Simulation summary

With HSE12s, we obtain for Pt₂CuAu in I4/mmm a calculated electronic band gap of 0.00 eV.
Calculations on In4P2AsSb in R3m with revM06 yield a calculated electronic band gap of 1.17 eV.
Calculations on cesium hexafluorosilicate (Cs₂SiF₆) in Fm3̄m with B3PW91 yield a calculated electronic band gap of 9.61 eV.
With HISS, we obtain for CuYTe₂ in I4̄2d (in the CuInTe₂ lattice) a calculated electronic band gap of 2.10 eV. When unstrained CuYTe2 (low-temperature trigonal, P-3m1) is measured, the band gap is 0.6 eV (ceramic).
Calculations on BaAl₂Se₄ in I4/m (in the BaFe₂Se₄ lattice) with r²SCAN yield a calculated electronic band gap of 2.47 eV.
Calculations on PbBeSnTe₃ in Imm2 with HSE yield a calculated electronic band gap of 0.00 eV.
With HSE, we obtain for RbNaPtC₂ in P3m1 a calculated electronic band gap of 1.32 eV.
With HSE, we obtain for ZnCdSn₂O₆ in R3 a calculated electronic band gap of 2.72 eV.
Calculations on NaLaVO₄ in P4/nmm (under uniaxial strain of -2.25% in the [001] direction) with HSE12 (remark: not the ground state) yield a calculated electronic band gap of 3.28 eV.
With DD-PBE0, we obtain for RbCdBiI6 in P312 (at 4.5 GPa) a calculated electronic band gap of 3.72 eV.
With HSE, we obtain for tellurium (Te) in P3₁21 (1.5 GPa) a calculated electronic band gap of 0.58 eV. Experiment gives Te (P3121) at ambient pressure a band gap of 0.33 eV (298 K).
With MS2, we obtain for HfZrV₂Ge₂ in P4mm a calculated electronic band gap of 0.00 eV.
Calculations on AgAl₇ in Pmmm with HSE12s yield a calculated electronic band gap of 0.00 eV.
With vdW-DF-cx, we obtain for Ba₂ZrSnO₆ in I4/m a calculated electronic band gap of 3.63 eV. In experiments on BaZr0.5Sn0.5O3 (alloy, Pm-3m), the band gap is 4.2 eV (UV-vis diffuse reflectance at room temperature).
Calculations on NaLi2AsBr6 in R-3 with B1WC yield a calculated electronic band gap of 4.07 eV.
With M06-SX, we obtain for MgZn₂O₃ in I4̄m2 (10 GPa) a calculated electronic band gap of 3.69 eV. As measured, MgZn2O3 (alloy, P63mc) has a band gap of 3.99 eV (film, optical transmission).
With WC, we obtain for Pb₂Zn₂STe₃ in Pm a calculated electronic band gap of 0.42 eV.
Calculations on Lu₄Ti₂MgZnN₂ in I4/mmm (in the Sc₄Ti₂MgZnN₂ lattice) with HSE yield a calculated electronic band gap of 0.00 eV.
With HSEsol, we obtain for ordered MgSe₀.₅Te₀.₅ in R3m a calculated electronic band gap of 2.48 eV.
Calculations on HgCdSn₂Se₄ in C2/m with r²SCAN+rVV10 (remark: doubtful: this method may have relaxed the cell to another structure than the given one) yield a calculated electronic band gap of 0.00 eV.
Calculations on ordered GaAs₀.₂₅Sb₀.₇₅ in P4̄m2 (in the Al₄AsSb₃ lattice) with SCAN0 yield a calculated electronic band gap of 1.08 eV. When unstrained GaAs0.25Sb0.75 (alloy, F-43m) is measured, the band gap is 0.68 eV (polycrystal, 300 K, optical).
Calculations on NaMoTl₂F₆ in Fm3̄m (+1% isotropic strain within the (111) plane) with GW (G₀W₀@r²SCAN) yield a calculated electronic band gap of 3.48 eV.
Calculations on yttrium monochloride (YCl) in R3̄m with OFR2 yield a calculated electronic band gap of 0.00 eV.
With GW (G₀W₀@HSE06), we obtain for Ga₅P₂As₂Sb in R3m a calculated electronic band gap of 0.95 eV.
Calculations on LiIn₂BiS₂ in I4̄m2 with HSE yield a calculated electronic band gap of 0.00 eV.
Calculations on ordered Sr₂Zn₀.₅Mg₀.₅ in P4/mmm with SG4 yield a calculated electronic band gap of 0.00 eV.
Calculations on Hf2V2W3 in R-3m (on the lattice of Ti2V2W3) with r²SCAN yield a calculated electronic band gap of 0.00 eV.
With HSE, we obtain for AlGa₃NAs₃ in Pm a calculated electronic band gap of 0.00 eV.
Calculations on CaPbC4N4S4 in C2 with GGA-PBEsol yield a calculated electronic band gap of 2.69 eV.
With HSE, we obtain for Nb₃In in Pm3̄n a calculated electronic band gap of 0.00 eV. When it is measured, the band gap is 0 eV (a metal, no gap).
Calculations on In₄AlGaP₂As₄ in Cm (-0.75% isotropic strain within the (001) plane) with LMBJ yield a calculated electronic band gap of 1.06 eV.
With HSE, we obtain for AuCNS in Pnnm a calculated electronic band gap of 2.23 eV.